1. aluminium monosulfide (AlS) (P63mc), I atom occupying a S lattice site (IS) (site 1 of 4), 1/24 substitution: r²SCAN+rVV10 computed widest gap near the Fermi level 1.310 eV, computed gap between filled and empty levels 0.000 eV
2. phenacite-type trigermanium tetranitride, Si atom occupying a Ge lattice site (SiGe), 1/12 substitution: PBE computed widest gap near the Fermi level 2.080 eV, computed gap between filled and empty levels 2.080 eV
3. ScInSiGeO7 (P1): r²SCAN+D3(BJ)-ATM computed widest gap near the Fermi level 4.066 eV, computed gap between filled and empty levels 4.066 eV
4. hexagonal Na3Sb (P63/mmc): PBEsol computed widest gap near the Fermi level 0.419 eV, computed gap between filled and empty levels 0.419 eV; vs expt.: band gap 1.1 eV (hexagonal, Na3As type, n-type)
5. α-trisilicon tetranitride, neutral Si interstitial (Si_i), 28-atom supercell: HSE06@PBE computed widest gap near the Fermi level 2.161 eV, computed gap between filled and empty levels 1.728 eV; vs expt.: undoped Si3N4 (P31c): optical gap 5.6 eV (powder, diffuse reflectance edge)
6. C4Si3Sn (R3m), P atom occupying a C lattice site (PC) (site 1 of 2), -0.5% biaxial strain in the (111) plane (indexed on the ordered cell), 1 in 16: PBE computed widest gap near the Fermi level 1.213 eV, computed gap between filled and empty levels 0.000 eV
7. AlGaN2 (Cm): HSE06@PBE computed widest gap near the Fermi level 4.249 eV, computed gap between filled and empty levels 4.249 eV
8. aluminum(III) oxide (Al2O3) (R3m), Zn atom occupying an Al lattice site (ZnAl) (5-fold site), 1/14 substitution: PBE (remark: doubtful: the moment doesn't fit the electron count, so bands are partly filled on this k-mesh) computed widest gap near the Fermi level 3.831 eV, computed gap between filled and empty levels 0.000 eV; vs expt.: undoped Al2O3 (corundum, R-3c): band gap 9.1 eV (300 K, normal-incidence specular reflectance)
9. CsAgO (I4/mmm), Pb substituting for Ag, 25% Pb: HSE06@PBE computed widest gap near the Fermi level 1.817 eV, computed gap between filled and empty levels 0.900 eV, net spin moment of the cell 1 μB, largest spin moment on one atom 0.133 μB
10. Si8C5Ge3 (P-4), As substituting for Ge (site 1 of 2), 1 in 6: r²SCAN computed widest gap near the Fermi level 0.445 eV, computed gap between filled and empty levels 0.000 eV
11. Ga2AsP (P-4m2), neutral Ga-on-P antisite, 32-atom cell: r²SCAN computed widest gap near the Fermi level 0.774 eV, computed gap between filled and empty levels 0.000 eV; vs expt.: undoped Ga2AsP (alloy, F-43m): band gap 2.0 eV (300 K)
12. Al3As2P (Imm2), Cd atom occupying an Al lattice site (CdAl) (next to 2 As and 2 P), 1/15 substitution: PBE computed widest gap near the Fermi level 1.470 eV, computed gap between filled and empty levels 0.000 eV
13. Mo2SSe2Te (P3m1), neutral antisite Te on the Mo sublattice (TeMo) (next to 3 S and 3 Se), 24-atom supercell: r²SCANh computed widest gap near the Fermi level 0.510 eV, computed gap between filled and empty levels 0.390 eV
14. AlBN2 (R3m): r²SCAN computed widest gap near the Fermi level 3.522 eV, computed gap between filled and empty levels 3.522 eV
15. Pb3ZrTi2O9 (Pm), neutral Zr-on-Pb antisite (4-fold site), 30-atom cell: HSEsol computed widest gap near the Fermi level 3.358 eV, computed gap between filled and empty levels 0.000 eV
16. Li2O6TeZr (R3), Cd atom occupying a Li lattice site (CdLi) (site 2 of 2), 1/8 substitution: LAK computed widest gap near the Fermi level 3.232 eV, computed gap between filled and empty levels 0.000 eV; vs expt.: undoped Li2O6TeZr (R3): band gap 4.06 eV
17. AgCl5Li4 (I4/mmm), Se atom occupying a Cl lattice site (SeCl) (next to 1 Ag and 5 Li), 10% Se-doped: PW91 (remark: doubtful) computed widest gap near the Fermi level 2.370 eV
18. tungsten sulfide selenide (WSeS) (P-3m1), neutral S vacancy (VS) (site 2 of 2), 36-atom supercell: LDA computed widest gap near the Fermi level 0.303 eV, computed gap between filled and empty levels 0.303 eV; vs expt.: WSeS (P3m1): optical gap 1.9 eV (film, 1 layer, 0 K, photoluminescence)
19. S8Sn3Zr (R-3m): HSE06@PBE computed widest gap near the Fermi level 1.521 eV, computed gap between filled and empty levels 1.521 eV
20. tetragonal perovskite lead(II) titanate: mBJ computed widest gap near the Fermi level 2.670 eV, computed gap between filled and empty levels 2.670 eV
21. In5PAs4 (Cm), neutral As vacancy (site 1 of 4), 30-atom cell: HSE06 computed widest gap near the Fermi level 0.319 eV, computed gap between filled and empty levels 0.000 eV, net spin moment of the cell 1 μB, largest spin moment on one atom 0.115 μB
22. Ag2InGaO4 (P2/m), neutral In-on-Ga antisite, 32-atom cell: PBE+D3(BJ) (remark: doubtful) computed widest gap near the Fermi level 0.419 eV, computed gap between filled and empty levels 0.419 eV
23. MgPb2SSe2 (P-3m1), neutral Pb-on-Mg antisite, 24-atom cell: HSE06@PBE computed widest gap near the Fermi level 0.575 eV, computed gap between filled and empty levels 0.575 eV
24. C2SiSn (P3m1), Pb atom occupying a Sn lattice site (PbSn) (site 2 of 3), 1/12 substitution: PBE computed widest gap near the Fermi level 0.976 eV, computed gap between filled and empty levels 0.976 eV